triclinic GaN6Ta3 in P1, No. 1 was studied in r²SCAN, where its mean atomic volume equals 12 Å^3/atom.
monoclinic GeIr6 in C2/m, No. 12 was studied in r²SCAN, where its ρ equals 19.78 g/cm3, its formation energy with respect to competing phases equals 28 meV atom⁻¹, its cohesive energy (E_coh) equals 6.73 eV atom⁻¹ and its Fermi-level density of states equals 0.75 per eV per atom.
Within r2SCAN+U, tetragonal Al2O4V in P4122, No. 91 is found to have a ρ of 4.19 g/cm3 and a formation energy with respect to competing phases of 25 meV atom⁻¹.
hexagonal Fe3GaGe2Hf3 in P-62m, No. 189 was studied in r²SCAN, where its theoretical band gap equals 0.0 eV.
monoclinic CaO5Sc2Sr in P21/m, No. 11 was studied in r²SCAN, where its mean atomic volume equals 13 Å^3/atom.
trigonal Li7O2 in P-3m1, No. 164 was studied in r²SCAN, where its mean atomic volume equals 13 Å^3/atom.
Experimentally, Sc2Te3 (Fddd) has a volume of 29.41 Å³/atom (298 K, diffraction). Within r2SCAN+rVV10, monoclinic Sc2Te3 in P21/m, No. 11 is found to have a mean atomic volume of 30 Å^3/atom.
tetragonal AgAlCrTaVW in P4mm, No. 99 was studied in r²SCAN, where its ρ equals 10.52 g/cm3, its formation energy with respect to competing phases equals 58 meV atom⁻¹, its cohesive energy (E_coh) equals 5.20 eV atom⁻¹ and its Fermi-level density of states equals 0.35 per eV per atom.
Al2VTe4 in P-3m1 was studied in r2SCAN+rVV10, where its ρ equals 4.88 g/cm3 and its cohesive energy (E_coh) equals 3.76 eV atom⁻¹.
triclinic AsF8Sc in P-1, No. 2 was studied in HSE06+D3, where its theoretical band gap equals 8.1 eV.
hexagonal Co3GaGe2V3 in P-62m, No. 189 was studied in r²SCAN, where its B_0 equals 167 GPa.
Within r²SCAN, V2FeAl in F-43m is found to have a B_0 of 139 GPa.
tetragonal Nb2O6Ru in P42/mnm, No. 136 was studied in r²SCAN, where its mean atomic volume equals 11 Å^3/atom.
Within r2SCAN+rVV10, monoclinic Cl7SbZn in C2, No. 5 is found to have a ρ of 3.07 g/cm3, a formation energy with respect to competing phases of 9 meV atom⁻¹ and a cohesive energy (E_coh) of 2.59 eV atom⁻¹.
Within r2SCAN+rVV10, tetragonal Bi15Ca38Mn7N15 in P4/mmm, No. 123 is found to have a total magnetic moment per atom of 0.0 μ_B/atom.
Within r²SCAN, FeNiAs2 in P21/m is found to have a modulus of rigidity (G) of 67 GPa and a Young's modulus (Y) of 165 GPa.